{"compound": "AsFr₄PZn", "space_group": "R3m", "method": "DFT-HSE06", "ΔE_f [eV per atom]": -0.38}
{"compound": "B₂C₂Y", "space_group": "I4/mcm", "method": "rev-vdW-DF2", "ΔE_f [eV per atom]": -0.51}
{"compound": "PbS₂Sn₄Te₄Zn", "space_group": "Cm", "method": "PET-OMat-S (machine-learned potential)", "ΔE_f [eV per atom]": -0.35}
{"compound": "ordered YTe₀.₅Se₀.₅", "space_group": "P4mm", "method": "DFT-HSE06", "ΔE_f [eV per atom]": -1.71}
{"compound": "ordered Ga₀.₃₇₅Al₀.₆₂₅As", "space_group": "R3m", "method": "DFT-r2SCAN", "ΔE_f [eV per atom]": -0.57}
{"compound": "ordered In₀.₈Al₀.₂P", "space_group": "I-4m2", "method": "DFT-PBEsol", "ΔE_f [eV per atom]": -0.27}
{"compound": "Ir₂PtRh₃Ti₂", "space_group": "Fmmm", "method": "DFT-r2SCAN", "ΔE_f [eV per atom]": -0.77}
{"compound": "CsCl-type AlIr", "method": "DFT-PBEsol", "ΔE_f [eV per atom]": -0.93, "lab value": "formation enthalpy -185 kJ/mol (give or take 0.018, by direct synthesis calorimetry)"}
{"compound": "LiNbTe₂", "space_group": "P6₃/mmc", "method": "optB88-vdW", "ΔE_f [eV per atom]": -0.68}
{"compound": "Ba3SrZn2As2Sb2", "space_group": "Pm", "method": "r2SCAN+SOC", "ΔE_f [eV per atom]": -1.08}
{"compound": "LiCu2Rh3S6", "space_group": "R-3", "method": "PET-OMat-S (machine-learned potential)", "ΔE_f [eV per atom]": -0.45}
{"compound": "As₄Au₄Ge₃Sn", "space_group": "P1", "method": "DFT-r2SCAN", "ΔE_f [eV per atom]": -0.09}
{"compound": "Al₂RhRu", "space_group": "P4/mmm", "method": "DFT-PBEsol", "ΔE_f [eV per atom]": -0.90}
{"compound": "Ti2WMoC4", "space_group": "P2/m", "method": "PET-MAD-S 1.6 (machine-learned potential)", "ΔE_f [eV per atom]": -0.54}
{"compound": "ordered Mg₀.₈Zn₀.₂O", "space_group": "R3m", "method": "DFT-r2SCAN", "ΔE_f [eV per atom]": -2.59}
{"compound": "HfIrCu2", "space_group": "P4/mmm", "method": "rSCAN", "ΔE_f [eV per atom]": -0.34}
{"compound": "Ba₂CuP₂Pd", "space_group": "P-6m2", "method": "DFT-HSE06", "ΔE_f [eV per atom]": -0.98}
{"compound": "Ga₃MgY₄", "space_group": "P4/mmm", "method": "PET-OMat-S (machine-learned potential)", "ΔE_f [eV per atom]": -0.49}
{"compound": "AgAuInPd", "space_group": "P4₂/mmc", "method": "optB88-vdW", "ΔE_f [eV per atom]": -0.22}
{"compound": "TiVN", "space_group": "P4/nmm", "method": "PET-OMat-S (machine-learned potential)", "ΔE_f [eV per atom]": -1.21}
{"compound": "Mg8NiRh3", "space_group": "C2/m", "method": "DFT-r2SCAN", "ΔE_f [eV per atom]": -0.34}
{"compound": "WTi2C3", "space_group": "Amm2", "method": "DFT-r2SCAN", "ΔE_f [eV per atom]": -0.21}
{"compound": "GaGe₂LaTi", "space_group": "I-4m2", "method": "DFT-PBEsol", "ΔE_f [eV per atom]": -0.64}
{"compound": "BGa₃P₃Sb", "space_group": "Amm2", "method": "r2SCAN+D3(BJ)", "ΔE_f [eV per atom]": -0.28}
{"compound": "Al₂CS", "space_group": "P-4m2", "method": "SCAN", "ΔE_f [eV per atom]": -0.71}
{"compound": "Ni₃W", "space_group": "Pm-3n", "method": "r2SCAN+rVV10", "ΔE_f [eV per atom]": -0.02}
{"compound": "Bi4As2Se3O", "space_group": "Cm", "method": "DFT-HSE06", "remark": "doubtful: it includes the strain energy of another functional's geometry", "ΔE_f [eV per atom]": -0.32}
{"compound": "Pb₆S₂Se₃Te", "space_group": "Cm", "method": "DFT-HSE06", "ΔE_f [eV per atom]": -0.56}
{"compound": "NbNi₂Ta₃W₆", "space_group": "Immm", "method": "DFT-PBEsol", "ΔE_f [eV per atom]": 0.06}
{"compound": "Ca₂Cu₂In", "space_group": "Immm", "method": "DFT-r2SCAN", "ΔE_f [eV per atom]": -0.29}
{"compound": "Ga₂Pt₃Zn", "space_group": "P4/mmm", "method": "N12", "ΔE_f [eV per atom]": -0.62}
{"compound": "Rb3AgI2", "space_group": "Immm", "method": "DFT-r2SCAN", "ΔE_f [eV per atom]": -1.16}